## Cl6 Mg2 Pb1 (P-31m, No. 162)
r2SCAN meta-GGA results
theoretical energy band gap: 4.71 eV

## Au1 P1 Se1 Te1 (R3m, No. 160)
HSEsol results
theoretical energy band gap: 0.30 eV

## C1 Ge1 Pb1 (P-3m1, No. 164)
r²SCAN+rVV10 results
theoretical energy band gap: 0.00 eV

## P (Pa-3)
HSEsol results
theoretical energy band gap: 2.35 eV
experiment: P (black phosphorus): band gap = 0.3 eV (layered)

## Kr (P63/mmc, No. 194)
r²SCAN+D3(BJ) results
theoretical energy band gap: 8.05 eV
experiment: Kr (solid, Fm-3m): band gap = 11.6 eV (single crystal)

## Ba1 Fe1 Lu1 O6 Sr1 (F-43m, No. 216)
HSE06 hybrid DFT results
theoretical energy band gap: 1.78 eV

## In1 Sb1 Te3 (Cm, No. 8)
vdW-DF-C09 results
theoretical energy band gap: 0.00 eV

## Fe8 Mn1 Pt3 (P2/m, No. 10)
PBEsol+DMFT results
remark: not the ground state
theoretical energy band gap: 0.00 eV

## F6 Fr2 Ni1 (Fm-3m, No. 225), ε_biax = +1.5% in the (001) plane
HSE06 hybrid DFT results
theoretical energy band gap: 4.48 eV

## Ag2 Al1 Cu2 Ga2 In1 Se4 Te4 (C2, No. 5), ε_biax = +2% in the (100) plane
HSE06 hybrid DFT results
theoretical energy band gap: 1.14 eV

## Cd1 S1 Se1 Sn1 (P2/m, No. 10)
HSE03 results
theoretical energy band gap: 0.32 eV

## wurtzite-derived Zn2PN3, uniaxial strain ε = +1.2% along [100]
DD-r²SCANH results
theoretical energy band gap: 4.63 eV
experiment: unstrained Zn2PN3 (Cmc21): band gap = 4.2 eV (powder, N K-edge X-ray emission and absorption spectroscopy)